First-principles data

Formula; Symmetry; Case; expt.; Theory; Remark; Result
Al3PAsSb; P3m1; (11-20) biaxial strain, ε = +1.6%; -; r2SCAN; -; "a-axis length 4.120 Å; c-axis length 10.20 Å; crystallographic density Dx 3.461 g/cm3; mean nearest-neighbour distance 2.472 Å; shortest P–X distance (X in the first shell) 2.395 Å; maximum distance from P to its first-shell neighbors 2.492 Å"
ZnS; P63mc; -; "a = 3.82, c = 50.08 Å (16-layer polytype, diffraction); ZnS (phase not stated): density 4.09 g/cm³ (298 K, CVD)"; HSE06; -; "a-axis length 3.836 Å; c-axis length 50.13 Å; crystallographic density Dx 4.053 g/cm3; mean nearest-neighbour distance 2.349 Å; shortest Zn–X distance (X in the first shell) 2.349 Å; maximum distance from Zn to its first-shell neighbors 2.352 Å"
Ti3RuCd2; P4/mmm; -; -; r2SCAN; -; "a-axis length 3.072 Å; c-axis length 10.99 Å; crystallographic density Dx 7.517 g/cm3; mean nearest-neighbour distance 2.789 Å"
Cs2NaLuCl6 double perovskite; Fm-3m; -; a = 10.655 Å (X-ray powder diffraction); HSE06; -; "a-axis length 10.77 Å; crystallographic density Dx 3.601 g/cm3; mean nearest-neighbour distance 2.855 Å"
Ti2Ge; P63/mmc; -; -; r2SCAN; -; "a-axis length 4.490 Å; c-axis length 5.353 Å; crystallographic density Dx 5.983 g/cm3; mean nearest-neighbour distance 2.620 Å; mean separation ⟨d⟩ between germanium and its 11 closest neighbors 2.785 Å"
Ba2Ni2In; R-3m; -; -; PBEsol; -; "a-axis length 4.429 Å; c-axis length 28.46 Å; crystallographic density Dx 5.223 g/cm3; mean nearest-neighbour distance 2.704 Å; shortest Ni–X distance (X in the first shell) 2.587 Å; maximum distance from Ni to its first-shell neighbors 2.880 Å"
Hg5SeTe4; R3m; -; -; r2SCAN; -; "a-axis length 4.598 Å; c-axis length 56.20 Å; crystallographic density Dx 7.709 g/cm3; mean nearest-neighbour distance 2.794 Å"
Al3Ga2PAs4; Imm2; -; -; HSE06; -; "a-axis length 3.988 Å; unit-cell parameter b 3.989 Å; c-axis length 28.19 Å; crystallographic density Dx 4.081 g/cm3; mean nearest-neighbour distance 2.436 Å; shortest P–X distance (X in the first shell) 2.394 Å"
Zr3S2Se4; R3; at 1.5 GPa; -; r2SCAN+D3(BJ); -; "a-axis length 6.441 Å; c-axis length 17.75 Å; crystallographic density Dx 5.104 g/cm3; mean nearest-neighbour distance 2.607 Å; shortest Zr–X distance (X in the first shell) 2.552 Å; maximum distance from Zr to its first-shell neighbors 2.686 Å"
β-MoB; Cmcm; (001) biaxial strain, ε = +1.6%; "MoB (Cmcm): a = 3.142, b = 8.496, c = 3.072 Å (on the paper's own axes); unstrained MoB (β, orthorhombic, Cmcm): density 8.5 g/cm³"; r2SCAN; -; "a-axis length 3.196 Å; unit-cell parameter b 8.633 Å; c-axis length 3.050 Å; crystallographic density Dx 8.428 g/cm3; mean nearest-neighbour distance 2.081 Å; shortest B–X distance (X in the first shell) 1.836 Å"
HfGe; P21/m; -; -; r2SCAN; -; "a-axis length 3.751 Å; unit-cell parameter b 3.857 Å; c-axis length 5.348 Å; crystallographic density Dx 11.51 g/cm3; mean nearest-neighbour distance 2.660 Å; mean separation ⟨d⟩ between hafnium and its 7 closest neighbors 2.804 Å"
NaLi2BrI2; I4/mmm; pressurized to 1 GPa; -; r2SCAN; -; "a-axis length 4.165 Å; c-axis length 17.96 Å; crystallographic density Dx 3.952 g/cm3; mean nearest-neighbour distance 2.876 Å; shortest I–X distance (X in the first shell) 2.954 Å; maximum distance from I to its first-shell neighbors 3.138 Å"
B2 PdCu; -; -; a = 2.994 Å (CsCl type); r2SCAN; -; "a-axis length 2.980 Å; crystallographic density Dx 10.66 g/cm3; mean nearest-neighbour distance 2.581 Å"
Ac2Se2Te; P-3m1; -; -; HSE06; -; "a-axis length 5.051 Å; c-axis length 8.097 Å; crystallographic density Dx 6.866 g/cm3; mean nearest-neighbour distance 3.144 Å; mean separation ⟨d⟩ between selenium and its 4 closest neighbors 3.057 Å"
half-Heusler MgCuSb; F-43m; -; a = 6.15 Å; r2SCAN; -; "a-axis length 6.185 Å; crystallographic density Dx 5.884 g/cm3; mean nearest-neighbour distance 2.678 Å; mean separation ⟨d⟩ between copper and its 8 closest neighbors 2.678 Å"
VRu2Si; Fm-3m; at 2.5 GPa; -; r2SCAN; not the ground state; "a-axis length 5.882 Å; crystallographic density Dx 9.179 g/cm3; mean nearest-neighbour distance 2.547 Å; shortest V–X distance (X in the first shell) 2.547 Å; maximum distance from V to its first-shell neighbors 2.547 Å; ΔV/V -0.878 %"
calcite CaCO3; R-3c; pressurized to 4 GPa; "CaCO3 (calcite (Iceland spar), R-3c) at ambient pressure: density 2.7 g/cm³ (290 K); CaCO3 (calcite, R-3c) at ambient pressure: a = 4.99, c = 17.1 Å"; HSE06; -; "a-axis length 4.976 Å; c-axis length 16.61 Å; crystallographic density Dx 2.800 g/cm3; mean nearest-neighbour distance 1.491 Å; shortest Ca–X distance (X in the first shell) 2.331 Å; maximum distance from Ca to its first-shell neighbors 2.331 Å"
CaYZn; Cm; -; -; r2SCAN; -; "a-axis length 5.089 Å; unit-cell parameter b 5.088 Å; c-axis length 7.021 Å; crystallographic density Dx 3.809 g/cm3; mean nearest-neighbour distance 3.077 Å; mean separation ⟨d⟩ between yttrium and its 4 closest neighbors 3.018 Å"
Fr2Na3Cl5; C2/m; -; -; HSE06; -; "a-axis length 15.49 Å; unit-cell parameter b 4.523 Å; c-axis length 11.02 Å; crystallographic density Dx 3.618 g/cm3; mean nearest-neighbour distance 2.926 Å; β angle of the conventional unit cell 124.6 degrees"
Cu2CdGeS2Se2; Fmm2; -; -; r2SCAN; -; "a-axis length 7.947 Å; unit-cell parameter b 7.973 Å; c-axis length 10.79 Å; crystallographic density Dx 5.189 g/cm3; mean nearest-neighbour distance 2.342 Å"
CaZn2TeO6; R3; -; -; r2SCAN; -; "a-axis length 5.329 Å; c-axis length 14.40 Å; crystallographic density Dx 5.547 g/cm3; mean nearest-neighbour distance 1.977 Å"
Ta4Cu3; P6/mmm; -; -; r2SCAN; -; "a-axis length 4.925 Å; c-axis length 5.045 Å; crystallographic density Dx 14.33 g/cm3; mean nearest-neighbour distance 2.567 Å; mean separation ⟨d⟩ between copper and its 4 closest neighbors 2.462 Å"
SrCaPt3Zn; R3m; -; -; r2SCAN; -; "a-axis length 5.624 Å; c-axis length 12.56 Å; crystallographic density Dx 11.27 g/cm3; mean nearest-neighbour distance 2.789 Å; shortest Sr–X distance (X in the first shell) 3.100 Å; maximum distance from Sr to its first-shell neighbors 3.409 Å"
WTiSi2C4; P3m1; -; -; r2SCAN; -; "a-axis length 3.158 Å; c-axis length 10.81 Å; crystallographic density Dx 5.973 g/cm3; mean nearest-neighbour distance 1.928 Å"
Pt4AgTiCu4; Pmmm; (100) biaxial strain, ε = -1.5%; -; r2SCAN; -; "a-axis length 2.880 Å; unit-cell parameter b 3.514 Å; c-axis length 13.70 Å; crystallographic density Dx 14.26 g/cm3; mean nearest-neighbour distance 2.639 Å; shortest Pt–X distance (X in the first shell) 2.620 Å"
HfZrO4; P-4m2; pressurized to 10 GPa; -; r2SCAN; -; "a-axis length 3.539 Å; c-axis length 5.087 Å; crystallographic density Dx 8.697 g/cm3; mean nearest-neighbour distance 2.061 Å; shortest Zr–X distance (X in the first shell) 2.067 Å; maximum distance from Zr to its first-shell neighbors 2.067 Å"
Sb2Se2Te; R-3m; -1% strain applied along the [0001] axis; unstrained Sb2Se2Te (tetradymite type, R-3m): a = 4.105 Å; rev-vdW-DF2; -; "a-axis length 4.168 Å; c-axis length 28.70 Å; crystallographic density Dx 6.104 g/cm3; mean nearest-neighbour distance 2.906 Å; shortest Sb–X distance (X in the first shell) 2.840 Å; maximum distance from Sb to its first-shell neighbors 3.166 Å"
InGaZnO4; R3m; -; InGaZnO4 (R-3m): density 6.1 g/cm³ (single crystal, epitaxial film, X-ray reflectivity); r2SCAN; -; "a-axis length 3.311 Å; c-axis length 25.76 Å; crystallographic density Dx 6.395 g/cm3; mean nearest-neighbour distance 1.981 Å; shortest Ga–X distance (X in the first shell) 1.911 Å; maximum distance from Ga to its first-shell neighbors 1.968 Å"
ThNF; R-3m; -; a = 4.009, c = 20.239 Å; HSE06; -; "a-axis length 3.997 Å; c-axis length 20.31 Å; crystallographic density Dx 9.400 g/cm3; mean nearest-neighbour distance 2.434 Å; shortest F–X distance (X in the first shell) 2.610 Å; maximum distance from F to its first-shell neighbors 2.912 Å"
CuScCl4; I-4; -; -; r2SCAN; -; "a-axis length 5.512 Å; c-axis length 10.57 Å; crystallographic density Dx 2.588 g/cm3; mean nearest-neighbour distance 2.314 Å; mean separation ⟨d⟩ between scandium and its 4 closest neighbors 2.359 Å"
AlN; -; (11-20) biaxial strain, ε = -2.25%; unstrained AlN (P63mc): a = 3.111, c = 4.978 Å, density 3.24 g/cm³; r2SCAN; -; "a-axis length 3.067 Å; c-axis length 4.867 Å; crystallographic density Dx 3.371 g/cm3; mean nearest-neighbour distance 1.865 Å; shortest Al–X distance (X in the first shell) 1.865 Å; maximum distance from Al to its first-shell neighbors 1.877 Å"
In2Ga3As2Sb3; Imm2; -; -; r2SCAN; -; "a-axis length 4.329 Å; unit-cell parameter b 4.330 Å; c-axis length 30.64 Å; crystallographic density Dx 5.517 g/cm3; mean nearest-neighbour distance 2.617 Å"